DFT results

1. PdCuIn2 in Fm-3m: DFT (r2SCAN) volume 17.1 Å³ per atom
2. ordered Ti0.5Hf0.5 in Pmma: DFT (r2SCAN) (remark: doubtful: it relaxed to a cell whose proportions differ from the given one's by over 8%) energy of formation 0.03 eV per atom
3. Sr4P2ClBr in P2/m: GAM lowest optical phonon at the zone centre (negative if imaginary) 58.33 cm⁻¹, mean electronic relative permittivity 4.935, long-wavelength refractive index (mean over directions) 2.221
4. HgZnCd2Te4 in Pmm2: r2SCAN-L (remark: doubtful: it includes the strain energy of another functional's geometry) energy of formation -0.42 eV per atom
5. PdCuZn in I4mm: DFT (r2SCAN) lowest optical phonon at the zone centre (negative if imaginary) 160.3 cm⁻¹
6. Sr2IrAgC in P4/mmm: DFT-PBEsol density of states within about 0.2 eV of the Fermi level 0.361 states/eV per atom, shear modulus (Hill average) 36.27 GPa, Young's modulus (Hill average) 93.00 GPa, elastic constant C11 116.4 GPa, elastic constant C12 19.07 GPa, elastic constant C13 20.79 GPa
7. ordered Mo3Ge0.5Si0.5 in Pm-3: PET-MAD-S 1.6 (machine-learned potential) energy of formation -0.23 eV per atom
8. A15 niobium stannide, +2% uniaxial strain along [111]: DFT (LDA) density of states within about 0.2 eV of the Fermi level 1.360 states/eV per atom, energy relative to the unstrained cell 1.188 meV/atom, uniaxial stress, positive in tension 1.121 GPa
9. Cs2SrMnBr6 in P-3m1: r2SCAN+rVV10 mean electron mass 1.65 electron masses
10. ZnH4O2Br2 in C2/m: SevenNet-0 (machine-learned potential) (remark: doubtful: it relaxed to a cell whose proportions differ from the given one's by over 8%) energy of formation -1.03 eV per atom [experiment: ZnH4O2Br2 (phase not stated): formation enthalpy = -224 kcal/mol (298.15 K)]
11. Ti2RhC in P63/mmc, on the lattice of V2RhC: DFT (r2SCAN) resistivity from phonons at 300 K (in the basal plane) 8.764 μΩ cm, resistivity from phonons at 300 K (along c) 20.29 μΩ cm, electron-phonon coupling constant λ 0.220, electrons' mean free path at 300 K 12.99 nm
12. MgMoRuIr in F-43m, on the lattice of MgTaRuIr: TPSS net moment 0.00 μB per atom
13. Ti2AuB2 in Cmmm: HISS density of states within about 0.2 eV of the Fermi level 0.241 states/eV per atom
14. Nb5Cr in P4/mmm: hybrid DFT (HSE06) theoretical band gap 0.00 eV
15. TaTiB4 in Pmmm, 1 + 1 superlattice: RPA@r2SCAN energy of formation -0.89 eV per atom
16. ordered Sn0.5Ge0.5As in I-42d: hybrid DFT (HSE06) energy of formation 0.17 eV per atom
17. Li4NiZn3 in P4/mmm: DFT-PBEsol volume 13.1 Å³ per atom
18. Ta3VW4 in Cmmm: HISS+SOC theoretical band gap 0.00 eV
19. BaCuAgSnGe in Imm2: PET-OMAD-S (machine-learned potential) energy of formation -0.34 eV per atom
20. NbAg4 in I4/m: DFT (r2SCAN) (remark: without LO-TO splitting) top optical phonon 180 cm⁻¹
21. Zr5Ru in Cmmm: DFT (r2SCAN) volume 21.3 Å³ per atom
22. Sr4GeS5 in I4, at 1 GPa: hybrid DFT (HSE06) lowest optical phonon at the zone centre (negative if imaginary) -30.68 cm⁻¹
23. GeBi2Se4 in R-3m, at 1 GPa: r2SCAN+rVV10 theoretical smallest direct gap 0.551 eV
24. GaAl2BAs4 in Amm2: DFT (r2SCAN) volume 20.5 Å³ per atom
25. ordered In0.5Ga0.5F3 in R-3: DFT-PBEsol mean electron mass 0.50 electron masses
26. tetradymite-type Te2Bi2Se in R-3m: MACE-MPA-0+D3(BJ) (machine-learned potential) energy of formation -0.34 eV per atom [experiment: formation enthalpy = -102 kJ/mol (at 298 K, by electromotive force measurements)]
27. SrSn4Se3S2 in Immm: PET-OMAD-S (machine-learned potential) energy of formation -0.78 eV per atom
28. Sr2BaGa in P4mm: hybrid DFT (HSE06) elastic constant C13 9.49 GPa, elastic constant C33 24.68 GPa, elastic constant C44 11.45 GPa, Poisson's ratio (Hill average) 0.213, longitudinal speed of sound in a polycrystal 2.951 km/s, transverse speed of sound in a polycrystal 1.782 km/s
29. MgNi2Al in P63/mmc: PBEsol+SOC density of states within about 0.2 eV of the Fermi level 0.569 states/eV per atom
30. Cd2SnGeAs4 in I-4: hybrid DFT (HSE06) energy of mixing from CdSnAs2 and CdGeAs2 in the I-42d structure 2.656 meV/atom
31. KMg4Bi3 in R-3m: DFT (LDA) lowest optical phonon at the zone centre (negative if imaginary) 37.92 cm⁻¹
32. Sr2ZnO2Cl2 in C2/m: AM05 volume 19.9 Å³ per atom